Simulation summary

We ran DFT-HSE06 on Ta4ReWMnFe (Pmm2) and found that its calculated electronic band gap is 0.00 eV.
When triclinic C3Se8 (P-1) (pressurized to 1.5 GPa) is calculated with HSE06+D3(BJ), the calculated electronic band gap is 1.62 eV.
When MnS2 (P63mc) (-3.6% biaxial strain in the (0001) plane, other dimensions held) is calculated with DFT-HSE06, the calculated electronic band gap is 0.00 eV. In experiments on unstrained MnS2 (Pa-3), the band gap is 2.0 eV (approximate value quoted from Zhou et al.).
When C14H4Br10 (P-1) (at 3 GPa) is calculated with HSE06+D3, the calculated electronic band gap is 3.50 eV.
We ran DFT-r2SCAN on orthorhombic HgBr2 (mercury(II) bromide) (Cmc21) (pressurized to 1.5 GPa) and found that its calculated electronic band gap is 2.33 eV. Measurements on HgBr2 (Cmc21) at ambient pressure find a band gap of 3.5 eV (end member of Hg(BrxI1-x)2).
When orthorhombic Sn3GaIn2Ag2 (C222) (+1% biaxial strain parallel to (100)) is calculated with DFT-PBEsol, the calculated electronic band gap is 0.00 eV.
We ran r²SCAN+D3(BJ)-ATM on α-niobium(IV) oxide (under +3.6% shear between [001] and [110]) and found that its calculated electronic band gap is 0.70 eV. Experiment gives unstrained NbO2 (I41/a) a band gap of 0.88 eV.
We ran DFT-r2SCAN on monoclinic Pd3Si4 (C2/m) (+1% biaxial strain parallel to (001)) and found that its calculated electronic band gap is 0.00 eV.
When tetragonal PdPt5Ta4 (P4/mmm) is calculated with optB88-vdW, the calculated electronic band gap is 0.00 eV.
When ScGaAlN3 (P3m1) (+1.8% shear strain between [0001] and [11-20]) is calculated with DFT (LDA), the calculated electronic band gap is 1.20 eV.
When tetragonal Zn2CdMg2Se5 (I-4m2) (+3.6% axial strain along [100] at fixed cross-section) is calculated with r²SCANh, the calculated electronic band gap is 2.44 eV.
We ran DFT-r2SCAN on triclinic NaMnO2 (sodium manganese(III) oxide) (P-1) (at the lattice parameters of AgMnO2) and found that its calculated electronic band gap is 0.39 eV.
When monoclinic Sn2Ga6Cu3Ca3Si (C2) (pressurized to 6 GPa) is calculated with DFT (LDA), the calculated electronic band gap is 0.00 eV.
We ran RS-DDH on orthorhombic CuAg2F4 (Cmce) (-0.5% biaxial strain parallel to (001)) (remark: doubtful: the step to a band edge, which was taken from another method's bands, may not hold here) and found that its calculated electronic band gap is 3.34 eV.
We ran r²SCAN0 on monoclinic Ba2Ca2Cd2AsPBi2 (Cm) and found that its calculated electronic band gap is 1.65 eV.
We ran DFT (LDA) on tetragonal CuNpAsO (P4/nmm) and found that its calculated electronic band gap is 0.00 eV.